Calculated properties

[r2SCAN+U] CuYO3 (Cmme): atomic volume = 12 Å³/atom
[Boltzmann equation in r2SCAN+U] columbite-type nickel(II) metavanadate (remark: without scattering by spins): κ_lat anisotropy ratio (max/min) at 300 K from BTE calculations using r2SCAN with a Hubbard U correction = 1.57, κ_lat along the lowest-conductivity axis (T = 300 K, BTE, r²SCAN+U) = 4.91 W/(m·K), directionally averaged κL at 300 K (BTE, r2SCAN+U) = 6.06 W/(m·K), r2SCAN+U direction-averaged lattice thermal conductivity κL for 20 nm grains at 300 K = 3.1 W/(m·K)
[r2SCAN] ZnBeSi2P4 (I-4): κph,a (300 K, r2SCAN BTE) = 40.48 W/(m·K), b-axis lattice thermal conductivity at 300 K from the Boltzmann transport equation with r2SCAN = 40.48 W/(m·K), r2SCAN BTE lattice thermal conductivity along c at 300 K = 37.37 W/(m·K), MFP below which phonons contribute 50% of κ_lat at 300 K (r²SCAN, BTE) = 498.1 nm, lattice contribution to the thermal conductivity at 300 K (directional average, single isotope per element, r2SCAN + BTE) = 42.22 W/(m·K), relative weight of four-phonon processes in the scattering of heat-conducting phonons at 300 K (r2SCAN Boltzmann transport) = 5.2 %
[r2SCAN] TaY3O7 (C2221): κph,a (300 K, r2SCAN BTE) = 2.15 W/(m·K), b-axis lattice thermal conductivity at 300 K from the Boltzmann transport equation with r2SCAN = 2.12 W/(m·K), r2SCAN BTE lattice thermal conductivity along c at 300 K = 3.16 W/(m·K), MFP below which phonons contribute 50% of κ_lat at 300 K (r²SCAN, BTE) = 17.5 nm, lattice contribution to the thermal conductivity at 300 K (directional average, single isotope per element, r2SCAN + BTE) = 2.48 W/(m·K), relative weight of four-phonon processes in the scattering of heat-conducting phonons at 300 K (r2SCAN Boltzmann transport) = 22.8 %
[r2SCAN] Sn3W2O9 (P21/c), (010) surface: surface energy γ = 0.2 J/m^2
[HSE06] chalcopyrite zinc germanium dinitride: ΔEf = -0.2 eV per atom
[HSE06] CuAsTeSe (C2/m): theoretical band gap = 0.5 eV
[HSE06] Al4MnP4Se (R3m): magnetization M = 0.0 μ_B/atom
[r2SCAN+rVV10] La4As3 (I4/mmm): theoretical density = 6.33 g/cc, energy above the convex hull of competing phases = 20 meV atom⁻¹, E_coh per atom = 5.27 eV per atom, D(EF) = 0.47 per eV per atom
[r2SCAN] AlBi2YO6 (R3): shear modulus G = 26 GPa, Young's modulus E = 70 GPa
[r2SCAN+rVV10, from the optical spectrum] PtTe3 (R-3m): plasma frequency of the conduction electrons = 7.88 eV
[HSE06] beryllium orthovanadate (Be3V2O8) (C2): theoretical min. direct gap = 4.57 eV
[r2SCAN] Sn2In2Pt15Th (P2/m): ΔEf = -0.6 eV per atom
[isotropic Eliashberg theory in r2SCAN] scandium monosulphide (ScS) (P63/mmc), spin-orbit: if heavy: Tc (isotropic Migdal–Eliashberg) = 0.0 K [expt.: ScS (Fm-3m): superconducting temperature 4.8 K (by specific heat, on a polycrystal)]
[r2SCAN] Al4AuCu (P4/mmm): phonon-limited resistivity at 300 K along the most conductive direction (r2SCAN) = 6.03 uOhm cm, ρ_max/ρ_min over crystal directions in r2SCAN = 1.36, electrical resistivity due to phonon scattering at 77 K, calculated with Ziman's formula and the r2SCAN functional = 0.75 uOhm cm, r2SCAN phonon-limited TCR at 300 K = 0.394 % per K, electron mean free time in the Drude model at 300 K = 14.8 fs, unscreened plasma frequency ωp from the r²SCAN functional = 7.07 eV
[r2SCAN] Al8CdNi6Tb2Si (Cmmm) (remark: 4f moments left out): magnetization M = 0.0 μ_B/atom